Computed values

1T-SnSe2, Ir_Sn, 1 out of 9 by r2SCAN-L -> calculated largest gap near EF 0.762 eV, calculated energy gap between occupied and unoccupied states 0.000 eV; vs experimental value: undoped SnSe2 (P-3m1): band gap = 1.23 eV (piezoreflectance and absorption)
monoclinic TlAlI4 [#14], V_I^{×} (site 2 of 4), periodic cell with 24 atoms by TASK -> calculated largest gap near EF 3.004 eV, calculated energy gap between occupied and unoccupied states 3.004 eV
trigonal HfZrSn2Se8 [#156], Pb_Sn (site 1 of 2), 1 out of 6 by HSE06+D3(BJ) -> calculated largest gap near EF 0.687 eV, calculated energy gap between occupied and unoccupied states 0.687 eV
trigonal Ba5Ta4O15 [#164], Bi_Ta (3-fold site), 1 out of 4 by PBE0 -> calculated largest gap near EF 4.027 eV, calculated energy gap between occupied and unoccupied states 4.027 eV; vs experimental value: undoped Ba5Ta4O15 (P-3m1): band gap = 3.98 eV (powder, UV-vis diffuse reflectance)
triclinic Cd3Zn3S4Se2 [#1], Se_i^{×}, periodic cell with 36 atoms by DSH -> calculated largest gap near EF 2.501 eV, calculated energy gap between occupied and unoccupied states 2.501 eV
MgRhF6 [R-3] by HSE06 hybrid DFT (remark: doubtful) -> calculated largest gap near EF 2.179 eV
monoclinic Ga4Al3N7 [#8], B_Ga (site 4 of 4), 1 out of 8 by HSE06 hybrid DFT -> calculated largest gap near EF 4.171 eV, calculated energy gap between occupied and unoccupied states 4.171 eV
orthorhombic Zn4Se3Te [#25], Br_Te, 1 out of 4 by HSE06+D3(BJ) -> calculated largest gap near EF 1.921 eV, calculated energy gap between occupied and unoccupied states 0.000 eV